Simulation summary

formula & space group & case & functional & remark & result & measured \\
\hline
hexagonal close-packed titanium & - & biaxially strained by -2.4% in the (0001) plane & PBE & - & ε_⊥ (normal to the (0001) plane) 1.924 % & - \\
In5AlN3As3 & Cm & uniaxially strained by +1.5% along [010] & PBE & - & lattice parameter a 14.70 Å; lattice constant b 3.973 Å; lattice parameter c 8.848 Å; D_calc 5.769 g/cc; ⟨d_NN⟩ 2.233 Å; shortest Al–neighbor distance in the first coordination shell 1.898 Å & - \\
SiGe2C & P-4m2 & uniaxially strained by +1.5% along [100] & GFN1-xTB (tight binding) & without LO-TO splitting & highest Γ-point phonon frequency 452 1/cm & - \\
ZrSeTe & - & nanosheet & PBEsol & - & DOS within ~0.2 eV of E_F 0.267 states/eV per atom; average two-dimensional elastic modulus E_2D 46.04 N/m & - \\
open-framework Si (Si24) & Cmcm & +3% biaxial strain in the (100) plane, other dimensions held & PBE & - & theoretical lowest direct bandgap 0.725 eV & unstrained Si (Cmcm): smallest direct gap 1.51 eV (single crystal, optical absorption) \\
GaBN2 & P-6m2 & - & r²SCAN+rVV10 & - & cell volume per atom 13 A^3/atom & - \\
CdGeSi2O7 & C2 & in the unit cell of CdSnSi2O7 & HSE06@PBE & - & theoretical lowest direct bandgap 3.888 eV & - \\
Co2Cu3Al5 & P4/mmm & - & PBE & - & cell volume per atom 13 A^3/atom & - \\
Ga3PBiSb & P3m1 & - & PBEsol & - & D_calc 5.937 g/cc; ⟨d_NN⟩ 2.521 Å; lattice parameter a 4.213 Å; lattice parameter c 10.39 Å; avg. NN distance at the Bi site (4 neighbors) 2.683 Å & - \\
KLaTi2O6 & I-42m & +3% biaxial strain in (001), no Poisson relaxation & PET-OMat-S (machine-learned potential) & - & ΔE vs. the undeformed cell 24.48 meV/atom; ⟨σ_∥⟩ (tension positive) 9.985 GPa & - \\
MnHg & Pm-3m & on the lattice of MnPd & LDA & - & ⟨d_NN⟩ 2.600 Å; avg. NN distance at the Hg site (8 neighbors) 2.600 Å & - \\
Hf2N2O & Cm & [010], [100] shear strain component = +6.75% & PET-OMAD-S (machine-learned potential) & - & ΔE vs. the undeformed cell 23.19 meV/atom; shear component of the stress tensor 9.417 GPa & - \\
WSTe & P-6m2 & - & PBE+D3(BJ) & - & ⟨d_NN⟩ 2.569 Å; lattice parameter a 3.308 Å; lattice parameter c 12.94 Å; avg. NN distance at the W site (6 neighbors) 2.569 Å & - \\
PbCdSe2 & Cm & - & LDA & doubtful & heat of formation -0.4 eV/atom & - \\
cubic lead titanate & - & starting from the Pm-3m structure & GW (G0W0 from PBE) & - & theoretical band gap 2.8 eV & - \\
LiC & Immm & biaxially strained by +1% in the (001) plane & PBE & - & cell volume per atom 12 A^3/atom & unstrained LiC (Immm): volume 11.99 Å³/atom (diffraction) \\